brucite MgH2O2, uniaxially strained by -0.5% along [11-20] | GW (G0W0@PBE) | calculated energy gap 7.5 eV
rock-salt TaC (Fm-3m, cubic), (001) plane strained biaxially by +1% | DFT-PBEsol (remark: without LO-TO splitting) | top zone-centre optical mode 572 cm^-1
ZnTe (F-43m), +3% uniaxial strain along [111] | DFT-PBEsol | unit-cell parameter a 6.104 Å | density 5.641 g/cc | avg. NN distance rNN 2.636 Å | shortest Te–neighbor distance in the first coordination shell 2.636 Å | longest Te–neighbour distance in the first coordination sphere 2.666 Å | mean strain normal to the load axis -0.543 %; vs experimental value: unstrained ZnTe (cubic, F-43m): a = 6.1 Å; unstrained ZnTe (sphalerite type, F-43m): density = 5.641 g/cm³ (298 K, X-ray diffraction)
tetragonal ordered Ta0.5Nb0.5C (P4/mmm, tetragonal) | PET-MAD-S 1.6 (machine-learned potential) | mean atomic volume 11 Å³ per atom
GePbC2 (P-4m2) | PBEsol+D3(BJ) | CBM effective mass 0.08 m_0
2H-SnS2 (P-3m1) | PBEsol on HSE06 bands+SOC | directionally averaged electron mobility at 300 K 74.24 cm²/(V s) | μe in the basal plane at 300 K 78.70 cm²/(V s) | c-axis electron mobility μn (300 K) 65.33 cm²/(V s) | electron mobility μe in the loading direction at T = 300 K 78.70 cm²/(V s) | electron mobility μe at 300 K averaged over directions normal to the stress axis 72.01 cm²/(V s) | μh (300 K, directional average) 17.50 cm²/(V s); vs experimental value: electron mobility = 50 cm²/(V s) (single crystal), electron mobility = 46 cm²/(V s) (single crystal, 298 K, n-type, vapor transport, annealed 500 C in sulfur), electron mobility = 18 cm²/(V s) (Hall mobility, n-type)
zinc-blende ZnS (F-43m, cubic), at a pressure of 1.5 GPa | r2SCAN+D3(BJ) | mean atomic volume 19 Å³ per atom; vs experimental value: ZnS (F-43m) at ambient pressure: volume = 20.51 Å³/atom (diffraction)
TaTiCo6 (P-6m2) | EAM (force field) | mean atomic volume 12 Å³ per atom
WC-type TaN | DFT-PBEsol | unit-cell parameter a 2.926 Å | lattice parameter c 2.873 Å | density 15.19 g/cc | avg. NN distance rNN 2.218 Å; vs experimental value: a = 2.934, c = 2.883 Å (powder XRD refinement); TaN (phase not stated): density = 14.4 g/cm³
rhombohedral ordered Mg0.5Zn0.5O (R3m, rhombohedral) | LAK | CBM effective mass 0.29 m_0
tetragonal PdO (P42/mmc, tetragonal), at a pressure of 15 GPa | DFT-r2SCAN (remark: without LO-TO splitting) | top zone-centre optical mode 669 cm^-1; vs experimental value: PdO (P42/mmc) at ambient pressure: highest zone-centre phonon = 651 cm⁻¹ (B1g, highest of Raman-active modes only, Raman scattering)
hexagonal Al1 Ba1 Si1 (P-6m2, hexagonal) | PBE+D3(BJ) | elastic tensor component C13 22.43 GPa | elastic tensor component C33 79.36 GPa | elastic tensor component C44 39.57 GPa | νH 0.187 | longitudinal wave speed cL in a polycrystal 5.217 km/s | transverse sound velocity vt of the polycrystalline aggregate 3.235 km/s
AlB2-type TaB2 (P6/mmm, hexagonal) | rev-vdW-DF2 | mean atomic volume 9 Å³ per atom; vs experimental value: volume = 8.93 Å³/atom (diffraction)
chalcopyrite CuGaSe2 | PET-OMAD-S (machine-learned potential) | elastic tensor component C44 38.40 GPa | νH 0.319 | longitudinal wave speed cL in a polycrystal 4.289 km/s | transverse sound velocity vt of the polycrystalline aggregate 2.209 km/s | Debye temperature derived from elastic moduli 264.9 K; vs experimental value: Debye temperature = 262 K (chalcopyrite, low-temperature limit, T to 0 K)
antifluorite Li2Te, uniaxially strained by +2.4% along [111] | DFT-PBEsol | harmonic mean of the directional hole effective masses 0.455 m_0 | G_VRH 18.42 GPa | E_VRH 44.55 GPa | E(ε) − E(0) 1.991 meV/atom | uniaxial stress (+ tensile, − compressive) 1.184 GPa
tetragonal B2 Ta1 Ti1 (P4/mmm, tetragonal), in the unit cell of TiTaC2 | MACE-MPA-0 (machine-learned potential) | elastic tensor component C44 110.9 GPa | νH 0.310 | longitudinal wave speed cL in a polycrystal 8.060 km/s | transverse sound velocity vt of the polycrystalline aggregate 4.228 km/s | Debye temperature derived from elastic moduli 639.4 K
tetragonal Ca1 Ni2 P2 (I4/mmm, tetragonal), in the unit cell of CaNi2Si2 | DFT-PBEsol | avg. NN distance rNN 2.445 Å | average P-site bond length (5 nearest neighbors) 2.326 Å
hexagonal C2 Nb1 Si1 (P63mc, hexagonal) | LAK (remark: doubtful: it includes the strain energy of another functional's geometry) | formation enthalpy 0.1 eV per atom
B2 ScAg | PET-OMAD-S (machine-learned potential) (remark: without LO-TO splitting) | top zone-centre optical mode 171 cm^-1
2H-Ag | DFT-r2SCAN (remark: doubtful) | avg. NN distance rNN 2.890 Å
rock-salt ZrN, -3% equibiaxial strain in (001), other strain components zero | CHGNet 0.3.0 (machine-learned potential) | softest optical mode frequency at q = 0 (negative if unstable) 233.2 cm^-1
tetragonal BaFe2As2 | AM05+SOC | DOS within ~0.2 eV of EF 0.660 states/eV per atom
hcp Cd, at a pressure of 4 GPa | DFT-PBEsol (remark: doubtful: the cell's symmetry or starting geometry may have kept it from a lower structure) | DOS within ~0.2 eV of EF 0.295 states/eV per atom | average band velocity magnitude at EF 11.45 10⁵ m/s
InAl2BN4 (P-42m), -1% uniaxial strain along [001] | DFT-PBEsol | mean atomic volume 10 Å³ per atom